double perovskite OsNaBa2O6, zirconium atom occupying a barium lattice site, site fraction 1/8 by DFT (r2SCAN) (remark: doubtful) => near-Fermi-level density of states (DOS, window half-width ≈ 0.4 eV) 0.315 states/eV per atom, spin polarisation of the electronic states near the Fermi level 88.50 %, net spin magnetic moment per cell 6 μ_B
anatase-type ZrO2 [I41/amd], (001) surface, 10.8 Å film by SevenNet-0+D3(BJ) (machine-learned potential) => surface formation energy 1.32 J m-2; vs lab value: ZrO2 (amorphous): mean surface energy 0.7 J/m² (surface enthalpy, derived from experimental data)
Cu3AsS4 [Pmn21], magnesium atom occupying a copper lattice site (site 1 of 2), site fraction 1/12 by DFT (PBE) => cell parameter a 7.556 angstrom, cell parameter along the b axis 6.515 angstrom, lattice parameter c 6.233 angstrom, doped-site bond distance d_avg, averaged over the 4 nearest neighbours 2.470 angstrom, relative variation of the volume per atom 2.539 %
ZrTiS4 [P21/m] by hybrid DFT (HSE06) => calculated E_g (direct) 1.318 eV
cubic Laves phase Pt2Ca, scandium atom occupying a calcium lattice site, site fraction 1/8 by DFT (PBE) => near-Fermi-level density of states (DOS, window half-width ≈ 0.4 eV) 0.642 states/eV per atom
HfTi2CN2 [P-3m1], bismuth atom occupying a titanium lattice site, site fraction 1/8 by rSCAN (remark: doubtful: it includes the strain energy of another functional's geometry) => substitution energy 8.46 eV
HfSnO4 [Cmmm], (100) surface, 13.4 Å film by LAK => electron affinity χ 5.61 eV
Sr2TiSnO6 [I4/m] by DFT (PBEsol) => calculated bandgap energy 3.01 eV
MoWS3Te [P3m1], antimony atom occupying a tellurium lattice site, site fraction 1/4 by vdW-DF (remark: doubtful: the moment doesn't fit the electron count, so bands are partly filled on this k-mesh) => net spin magnetic moment per cell 0.616 μ_B, highest spin magnetic moment among all atomic sites 0.097 μ_B
herzenbergite (stannous sulfide), isolated sheet, 3-layer slab by HSE06@PBE (remark: doubtful) => calculated bandgap energy 1.32 eV; vs lab value: SnS (orthorhombic monolayer, Pnma): optical gap 1.4 eV (monolayer, UV-visible absorption)
CdHgSTe [R3m], (11-20) surface, 4.4 Å film by DFT (LDA) => ionization energy 5.67 eV
Li5Cl3Br2 [R-3m], (11-20) face, 3.6 Å thick film by hybrid DFT (HSE06) => calculated E_g (direct) 5.928 eV